Computed values

## 4H-zinc(II) selenide (P63mc)
PBEsol results
volume: 22.3 Å³ per atom
experiment: ZnSe (F-43m): volume = 22.76 Å³/atom (diffraction)

## AlGaAsP (Pm), 1 + 1 superlattice
PBE results
hole mass (harmonic mean over directions): 0.245 m_e

## SnCsClI2 (Pmmm)
PBE results
hole mass (harmonic mean over directions): 0.339 m_e

## HfZrTi2Nb2N6 (P3m1), 2 + 2 superlattice
PET-OMAD-S (machine-learned potential) results
formation energy: -1.69 eV per atom

## In2Ga2SbAs3 (R3m)
r2SCAN results
volume: 27.2 Å³ per atom

## Bi2Te3, sheet
PBE+D3(BJ) results
ionization potential: 5.34 eV

## SiSSe, sheet, two layers, turned 180°, Se over Si
PBE+D3(BJ) results
binding energy of the two layers: 0.340 J/m²

## ZrSSe, 2D sheet, two layers, turned 180°, Se over S
LDA results
remark: doubtful
electron affinity: 5.46 eV

## MoSe2, sheet
r2SCAN+rVV10 results
ionization potential: 5.53 eV

## SnSb2Te4, sheet, two layers, turned 180°, Te over Te
HSE06@PBE results
calculated band gap: 0.78 eV

## BaSrZrSnO6 (Pmm2), 2 + 2 superlattice
rigid-ion Morse (force field) results
volume: 14.2 Å³ per atom

## AlGa3N2SbP (Pm), 2 + 2 superlattice
MACE-MPA-0 (machine-learned potential) results
volume: 17.9 Å³ per atom

## Mg3Sb2As2P2 (P-42m), 2 + 2 superlattice
vdW-DF-cx results
density of states within about 0.4 eV of the Fermi level: 0.267 states/eV per atom

## HfTiS4 (Cmmm)
PET-OMAD-S (machine-learned potential) results
formation energy: -1.35 eV per atom

## MoWSe4 (P-6m2)
rev-vdW-DF2 results
remark: doubtful: it includes the strain energy of another functional's geometry
formation energy: -0.59 eV per atom

## bcc Fe (Im-3m)
PBEsol results
net magnetic moment: 2.10 μB per atom
experiment: saturation moment per atom = 2.219 μB (bcc, extrapolated to 0 K)